DFT (r2SCAN) run on KMgScN2 (space group P-4m2) finished: calculated maximum gap around the Fermi energy = 1.881 eV, calculated electronic gap between occupied and empty levels = 1.881 eV
DFT (r2SCAN) run on YSc2InN4 (space group R3m), neutral Sc-on-Y antisite (Sc_Y), 32-atom host supercell, chemical potentials taken from the elemental phases (remark: doubtful: it includes the strain energy of another functional's geometry) finished: energy of formation = -0.31 eV
vdW-DF-cx run on NbCl4 (space group C2/m) finished: calculated maximum gap around the Fermi energy = 0.980 eV, calculated electronic gap between occupied and empty levels = 0.980 eV
DFT-PBE run on FeCl2(100) surface (space group P4_2/mnm), d_slab = 5.9 Å (remark: not the ground state) finished: surface energy σ = 0.00 J/m^2
DFT (r2SCAN) run on alpha-Si3N4 (remark: doubtful: it includes the strain energy of another functional's geometry) finished: formation energy = -1.32 eV atom⁻¹; vs observed: formation enthalpy = -828.7 kJ/mol (powder, 298.15 K, fluorine combustion calorimetry)
DFT (r2SCAN) run on TiCu6Al (space group Pmm2) finished: volume per atom = 12.3 A^3/atom
DFT (LDA) run on Ti2TaRu3 (space group P4/mmm) finished: DOS within ~0.4 eV of E_F = 0.566 states/eV per atom
DFT (r2SCAN) run on TiSn3S7Se (space group Cm), Bi-on-Sn substitution (Bi_Sn) (next to 6 S), 1 out of 6 finished: lattice parameter a = 12.55 Å, b lattice parameter = 7.441 Å, unit-cell edge length c = 7.351 Å, average distance from the dopant site to its 6 nearest neighbors = 2.719 Å, per-atom volume change ΔV/V_0 = 1.990 %
DFT-PBEsol run on AgBiS(010) surface (space group Pnma), d_slab = 4.4 Å finished: ionization energy = 5.10 eV
RPBE run on CoB, (010) surface slab, ~11 Å thick, outermost B replaced by C finished: net magnetic moment μ = 0.08 μ_B/atom
SCAN run on WSSe (space group R3m) finished: calculated direct gap E_g,dir = 1.889 eV; vs observed: WSSe (alloy, P63/mmc): optical gap = 1.77 eV (1 layer, micro-photoluminescence peak)
DFT (LDA) run on InGaAl4N6 (space group Cm) (remark: doubtful: it includes the strain energy of another functional's geometry) finished: GaAl2N3–InAl2N3 mixing energy (Cm endmembers as reference) = 0.708 meV per atom
AM05 run on WMoSi4, (100) film, about 8 Å thick ({001} on the underlying tetragonal axes), with Ge for the outermost Si finished: calculated band gap = 0.00 eV
HSE06@PBE run on ZnSiS3 (space group Cc), (010) surface, 5.6 Å film finished: electron affinity χ = 4.36 eV
DFT-PBEsol run on TiNbCu4 (space group Amm2) finished: formation energy = 0.02 eV atom⁻¹
DFT (LDA) run on ordered Ge0.125Si0.875 (space group R3m), neutral H interstitial defect (H_i), in-plane biaxial strain of +1%, (0001) orientation (pseudocubic {111}), 32-atom simulation cell finished: max. displacement of host atoms = 0.506 Å
DFT-PBEsol run on TaWMo2Si8 (space group Cmm2) (remark: without LO-TO splitting) finished: highest-frequency Γ mode without LO–TO splitting = 418 cm-1
PBE+D3(BJ) run on ordered InSe0.5S0.5 (space group P-3m1), ultrathin sheet, N = 3 layers (remark: doubtful) finished: ionization energy = 5.84 eV
PBE+D3 run on Au2In3Sn (space group R3m) finished: DOS within ~0.4 eV of E_F = 0.351 states/eV per atom
DFT-PBEsol run on LiGaS2 (space group P-3m1), (10-10) surface, 12.2 Å film finished: ionization energy = 6.29 eV
PBE+D3(BJ) run on TaWSe4 (space group P-6m2), Sc-on-Ta substitution (Sc_Ta), 1 out of 4 finished: substitution energy = -0.67 eV
DFT-PBEsol run on B6P5N (space group P31m) finished: volume per atom = 10.5 A^3/atom
HSE06@PBE run on Ga2AlP2As(11-20) surface (space group P3m1), d_slab = 7.8 Å finished: calculated direct gap E_g,dir = 2.211 eV
DFT-PBEsol run on rhombohedral In2O3(0001) surface, d_slab = 14.6 Å finished: surface energy σ = 1.22 J/m^2